Task: estimate the DFT (r2SCAN) result for tetragonal zircon BiVO4 [I41/amd] (remark: without LO-TO splitting).
Answer: highest zone-center phonon 877 cm-1
Experiment gives it a highest zone-centre phonon of 858 cm⁻¹ (Raman).

Task: estimate the PET-OMat-S (machine-learned potential) result for CdPdAu6 [I4/mmm] (at 4 GPa) (remark: without LO-TO splitting).
Answer: highest zone-center phonon 160 cm-1

Task: estimate the DFT-PBEsol result for tetragonal Cu6 Ni1 Rh1 [P4/mmm] (remark: without LO-TO splitting).
Answer: highest zone-center phonon 268 cm-1

Q: What does MACE-MPA-0 (machine-learned potential) give for Ta2TiSi3C6 [P3m1] (remark: without LO-TO splitting)?
A: The highest zone-center phonon is 691 cm-1.

Task: estimate the DFT-PBEsol result for monoclinic Nb2 O5 [C2/m] (under uniaxial strain of +1% in the [001] direction) (remark: without LO-TO splitting).
Answer: highest zone-center phonon 949 cm-1
In the lab, unstrained Nb2 O5 (N, C2/m) shows a highest zone-centre phonon of 995 cm⁻¹ (298 K).

Q: What does DFT-PBEsol give for SrPt2Cd3 [P6/mmm] (remark: without LO-TO splitting)?
A: The highest zone-center phonon is 207 cm-1.

Q: What does PET-OMat-S (machine-learned potential) give for cubic As1 Pd1 Rh1 [F4̄3m] (remark: without LO-TO splitting)?
A: The highest zone-center phonon is 208 cm-1.

Q: What does DFT-PBEsol give for rhombohedral Al1 B1 N2 [R3m] (remark: without LO-TO splitting)?
A: The highest zone-center phonon is 1151 cm-1.

Q: What does GFN1-xTB (tight binding) give for monoclinic As3 Ga3 In1 Sb1 [Pm] (remark: without LO-TO splitting)?
A: The highest zone-center phonon is 248 cm-1.

Task: estimate the rVV10 result for trigonal Nb2 S2 Se4 W1 [P3m1] (remark: without LO-TO splitting).
Answer: highest zone-center phonon 360 cm-1

Task: estimate the PET-OMat-S (machine-learned potential) result for orthorhombic As1 Bi2 Sb5 Ti4 [Amm2] (+2.4% (010) biaxial strain) (remark: without LO-TO splitting).
Answer: highest zone-center phonon 231 cm-1

Q: What does PET-OMAD-S+D3(BJ) (machine-learned potential) give for monoclinic Cu2 In2 Mg1 S5 [Cm] (+1.5% (010) biaxial strain) (remark: without LO-TO splitting)?
A: The highest zone-center phonon is 384 cm-1.

Q: What does SevenNet-0 (machine-learned potential) give for rock-salt PbTe (under uniaxial strain of +3.6% in the [111] direction) (remark: without LO-TO splitting)?
A: The highest zone-center phonon is 47 cm-1.
In experiments on unstrained PbTe (rock salt, Fm-3m), the highest zone-centre phonon is 18 cm⁻¹ (5 K, optical spectroscopy).

Task: estimate the SG4 result for In2Al2As3Sb [R3m] (+2% uniaxial strain along [1-100]) (remark: without LO-TO splitting).
Answer: highest zone-center phonon 344 cm-1

Q: What does hybrid DFT (HSE06) give for cubic Au1 Cu4 Hf1 [F4̄3m] (+2% (001) biaxial strain) (remark: without LO-TO splitting)?
A: The highest zone-center phonon is 312 cm-1.

Q: What does HISS give for orthorhombic Ga1 Mg1 Ru1 [Pmmm] (+0.8% (100) biaxial strain) (remark: without LO-TO splitting)?
A: The highest zone-center phonon is 304 cm-1.

Q: What does DFT (r2SCAN) give for rhombohedral Al2 In2 N1 Sb3 [R3m] (remark: without LO-TO splitting)?
A: The highest zone-center phonon is 703 cm-1.

Task: estimate the DFT (r2SCAN) result for CaInN [P4/nmm] (on the lattice of SrInN) (remark: without LO-TO splitting).
Answer: highest zone-center phonon 619 cm-1

Task: estimate the DFT-PBEsol result for L12 Pt3Ag [Pm-3m] (+2% uniaxial strain along [110]) (remark: without LO-TO splitting).
Answer: highest zone-center phonon 206 cm-1

Task: estimate the HISS result for alpha′-Ag₃In (under uniaxial strain of +0.5% in the [111] direction) (remark: doubtful: the k-mesh, or the interpolation on it, may be too coarse; without LO-TO splitting).
Answer: highest zone-center phonon 147 cm-1

Task: estimate the DFT (r2SCAN) result for tetragonal Cd3 Pt4 Zn1 [I4/mmm] (remark: without LO-TO splitting).
Answer: highest zone-center phonon 188 cm-1

Q: What does hybrid DFT (HSE06) give for TiRhAl2 [I4/mmm] (at 4.5 GPa) (remark: without LO-TO splitting)?
A: The highest zone-center phonon is 371 cm-1.

Task: estimate the DFT-PBEsol result for ZnHgTi2O6 [R3] (+2.4% uniaxial strain along [0001], other dimensions held) (remark: without LO-TO splitting).
Answer: highest zone-center phonon 665 cm-1

Q: What does GAM give for In4PAsSb2 [R3m] (remark: without LO-TO splitting)?
A: The highest zone-center phonon is 272 cm-1.